{"formula": "Sc2InGaN4", "sg": "P21/m", "case": "-2.4% biaxial strain in the (001) plane, other dimensions held", "xc": "PET-OMat-S (machine-learned potential)", "strain energy [meV atom⁻¹]": 19.94, "half-trace of the in-plane stress tensor (compression negative) [GPa]": -12.25}
{"formula": "SiSn", "sg": "Cm", "case": "+3% biaxial strain in the (001) plane", "xc": "revTPSS", "density of states within about 0.4 eV of the Fermi energy [states/eV per atom]": 0.426, "half-trace of the in-plane stress tensor (compression negative) [GPa]": 1.750}
{"formula": "NaYMn₆O₈", "sg": "R3", "xc": "PBE+U", "unit-cell edge length a [angstrom]": 8.470, "cell parameter along the c axis [angstrom]": 9.987}
{"formula": "LiMgAlF6", "sg": "P312", "xc": "r2SCAN+D3(BJ)", "remark": "doubtful: it includes the strain energy of another functional's geometry", "formation enthalpy [eV/atom]": -3.70}
{"formula": "D022 NbAl3", "sg": "I4/mmm", "case": "at 1.5 GPa", "xc": "PBE", "unit-cell edge length a [angstrom]": 3.838, "cell parameter along the c axis [angstrom]": 8.598, "density ρ [g/cm^3]": 4.559, "⟨dNN⟩ [angstrom]": 2.714, "shortest Al–X distance (X in the first shell) [angstrom]": 2.714, "longest Al–X distance (X = first-shell neighbor) [angstrom]": 2.881, "expt.": "NbAl3 (D0_22, I4/mmm) at ambient pressure: a = 3.845, c = 8.601 Å; NbAl3 (tetragonal, I4/mmm) at ambient pressure: density = 4.46 g/cm³ (theoretical density)"}
{"formula": "HfPtSn", "sg": "F-43m", "xc": "r2SCAN", "volume per atom [Å^3/atom]": 21.2, "expt.": "volume = 20.94 Å³/atom (diffraction)"}
{"formula": "EuCo₁₂B₆", "sg": "R-3m", "xc": "PBE+U", "volume per atom [Å^3/atom]": 10.1}
{"formula": "ordered Na₀.₅Li₀.₅Ta₀.₅Nb₀.₅O₃", "sg": "C2", "case": "-2% biaxial strain parallel to (100)", "xc": "PBE", "longest Na–X distance (X = first-shell neighbor) [angstrom]": 2.480, "(100) out-of-plane strain [%]": 0.932}